Computed values

At the r²SCAN+SOC level, a neutral Se vacancy in AuGa2Se4 (P-42m) (28-atom cell) shows a DOS within ~0.4 eV of EF of 0.362 states/eV per atom. According to HSEsol, orthorhombic CuO2Sr has a DOS within ~0.4 eV of EF of 0.126 states/eV per atom. At the EAM (force field) level, the (10-11) Al4Co3 surface (R-3m) (3.4 Å film) shows a γ_surf of 2.73 J m⁻². At the r2SCAN level, Al2Ca3Ge4 (C2/m) shows a closest atom–atom distance of 2.496 Å. According to r2SCAN, Hf3NbCN2 (Imm2) has a volume of 13.2 Å^3/atom. According to PBEsol+U, Cl2CrF4La (I4/mmm) (remark: doubtful) has a CBM effective mass of 0.82 mₑ. According to HSE06, neutral O in an interstitial position (O_i) in MnNi14Sn (P4/mmm) (32-atom cell) (remark: doubtful: the cells may be in different spin or electronic states, so their differences needn't come from the stated change) has a total magnetic moment per cell of 28.06 μB and a maximum site-projected spin moment of 3.890 μB. Measurements on TiO2 (Pbcn) find a band gap of 3.18 eV (powder, nanostructure, valence-loss EELS and UV-VIS diffuse reflectance). According to DSH, α-PbO2-type titanium dioxide has a calculated electronic band gap of 4.84 eV.